At the r2SCAN level, monoclinic BaSr₁₁V₂₄O₇₂ (Pm) shows an enthalpy of formation of -2.82 eV atom⁻¹.

According to HSE06, rhombohedral K₄SrI₆ (R3̄c) has a computed VBM–CBM gap of 4.74 eV.

At the r2SCAN+D4 level, alpha-Li₂Te₂O₅ shows a shear modulus G of 25 GPa and a Young's modulus E of 59 GPa.

At the r2SCAN level, TiCuSi (Pnma) shows a computed VBM–CBM gap of 0.00 eV.

According to r2SCAN+rVV10, VSe2 (P63/mmc) (no spin) has an enthalpy of formation of -0.80 eV atom⁻¹.

According to r2SCAN+rVV10, tetragonal Nb₃Ga₂ (P4/mbm) has an elongation ratio of the Wulff shape of 1, an ECS flatness of 1.002, a percentage of total facet area from the dominant form in the equilibrium morphology of 49 %, a ⟨γ⟩_Wulff of 2.62 J/m², a formation energy of a 5 nm nanoparticle of -0.124 eV atom⁻¹ and a sphericity of the equilibrium crystal shape of 0.96.

At the the study of adsorption in HSE06+D4 (starting from r2SCAN+rVV10's structures) level, the (010) surface of Mg3TeSe2 (Cc) shows a HSE06+D4 adsorption energy of oxygen of 1.02 eV, a HSE06+D4 adsorption energy of sulfur of 0.23 eV and a HSE06-D4 adsorption energy of O relative to that of S of 0.792 eV.

According to r2SCAN+rVV10, LaNi4B (P6/mmm) has a bulk modulus of 161 GPa.

At the r2SCAN+rVV10 level, the (130) surface of Ti4CN2 (Cmcm) shows a workfunction of 3.46 eV.

According to r2SCANh, Sr7Mg16PdP16 (Cm) has a mass per unit volume of 2.90 g cm⁻³ and a decomposition energy ΔEd (compound minus competing phases) of 73 meV atom⁻¹.

At the derived from HSE06, and from the study of doping limits (r2SCAN, against HSE06's band edges) level, sulvanite-type Cu3VTe4 (P-43m) shows a width of the Fermi-level window between the doping limits of 1.61 eV.

At the r2SCAN+rVV10, without spin-orbit coupling, averaged at 300 K, over all directions level, monoclinic LiN₃ (C2/m) shows a ⟨mh*⟩ of 1.95 m_0.

According to HSE06, Ca2TiO4 (Pbam) has a net magnetization of 0.00 μB per atom.

At the r2SCAN+rVV10 level, Bi4GeSe4 (P-3m1) shows a mass per unit volume of 7.84 g cm⁻³, a decomposition energy ΔEd (compound minus competing phases) of 62 meV atom⁻¹, a cohesive energy of 3.05 eV atom⁻¹ and a total density of states (TDOS) at EF of 0.07 per eV per atom.

At the r2SCAN level, beta-NaFeO2-type MgSiN₂ shows a bulk modulus of 186 GPa. In the lab, MgSiN2 (Pna21) shows a bulk modulus of 184 GPa (powder).

At the r2SCAN level, orthorhombic CaSc₂O₄ (Cmcm) shows an enthalpy of formation of -3.69 eV atom⁻¹.